Li2ZnGe (No. 216) / r²SCAN0 / lattice constant a: 6.087 Å [measured: a = 6.114 Å (cubic, single crystal, 173 K, single-crystal X-ray diffraction)]
diaspore (aluminum oxyhydroxide) (No. 62) / B3LYP / atomic volume: 7.5 Å³ per atom [measured: volume = 7.37 Å³/atom (diffraction)]
Ti3O5(OH)2 (C2/m), on the r2SCAN+rVV10 structure / PBE0 / theoretical minimum direct band gap: 5.60 eV [measured: Ti3O5(OH)2 (layered trititanate, C2/m): band gap = 3.65 eV (nanostructure, UV-vis diffuse reflectance)]
Tl-2212 (Tl-2212) / r²SCAN0 / theoretical minimum direct band gap: 2.67 eV